Simulation summary

| Crystal | Symmetry | Case | Method | Remark | net magnetic moment μ [μB per atom] | experiment |
|---|---|---|---|---|---|---|
| Co-Pd-Ni compound Co₂Pd₃Ni₄ | C2/m | (110) face, thickness t = 10.2 Å | r²SCAN | - | 0.9 | - |
| Li₃CeSb₂ (lithium cerium antimonide) | P3̄m1 | (101̄0) face, thickness t = 15.7 Å | GGA-PBEsol | - | 0.2 | - |
| Fe-Co compound FeCo₄ | I4/m | - | r²SCAN-L | - | 1.9 | Fe0.2Co0.8 (alloy): saturation moment per atom 1.95 μB |
| Ti₂VO₆ (titanium vanadium oxide) | Pnnm | (010) face, thickness t = 9.9 Å | r²SCAN | - | 0.1 | - |
| Gd-Ga compound GdGa₂ | P6/mmm | (101̄1) face, thickness t = 10.8 Å | GGA-PBEsol | - | 2.4 | - |
| CrZrCN | R3m | (112̄0) face, thickness t = 6.3 Å | HSE12s | not the ground state | 0.7 | - |
| Rh-Co-Ni-Al compound RhCo₂NiAl₄ | R3̄m | (101̄0) face, thickness t = 3.5 Å | LDA | - | 0.0 | - |
| TiVO₄ (titanium vanadium oxide) | I4₁md | (100) face, thickness t = 9.7 Å | HSE | - | 0.2 | - |
| Mn-Au-Cu compound MnAu₅Cu₆ | Immm | (001) face, thickness t = 17.8 Å | r²SCAN | - | 0.4 | - |
| Ni-Cu compound Ni₄Cu | C2/m | - | r²SCAN | - | 0.5 | - |
| Li₂ReBr₆ (lithium rhenium bromide) | P3̄1m | - | r²SCAN | not the ground state | 0.3 | - |
| RhAg₂F₈ (rhodium silver fluoride) | C2/m | (100) face, thickness t = 14.5 Å | r²SCAN | doubtful: the cells may be in different spin or electronic states, so their differences needn't come from the stated change | 0.2 | - |
| Mn₃Sb (manganese antimonide) | - | thin (111)-oriented layer, approximately 9 Å thick, with Ni on the outermost Mn sites | r²SCAN | - | 1.4 | - |
| Cr-Fe-Co compound CrFeCo₂ | I4̄m2 | (100) face, thickness t = 6.9 Å | GGA-PBEsol | doubtful | 0.6 | - |
| Zr-Sc-Ir-Co compound ZrSc₂Ir₆Co₃ | C2/m | - | LDA | - | 0.2 | - |
| VTeI | P21/m | - | rev-vdW-DF2 | - | 0.7 | - |
| Fe-Pt-Ni compound Fe₂PtNi | I4/mmm | - | PBEsol+SOC | - | 1.6 | - |
| B35 iron germanide | - | - | WC | - | 0.6 | FeGe (P213): net moment 0.5 μB/atom (on a bulk sample) |
| Fe₈Co₂Si (iron cobalt silicide) | C2/m | (100) face, thickness t = 13.7 Å | r²SCAN | - | 2.2 | - |
| MnAsSe₄ | C2/m | nanosheet, 1L nanosheet | HSE | - | 0.4 | - |
| Fe-Pt-Pd-Ni compound FePt₂Pd₂Ni₃ | P2/m | - | GGA-PBEsol | - | 0.8 | - |
| Ir2Ni5Ga | Fmmm | (110) surface, 4.2 Å film | HSE | - | 0.8 | - |
| Mn2FeCo | I4/mmm | (100) surface, 5.2 Å film | HSE | - | 3.2 | - |
| YFeO₃ orthoferrite | - | - | r²SCAN | - | 0.9 | - |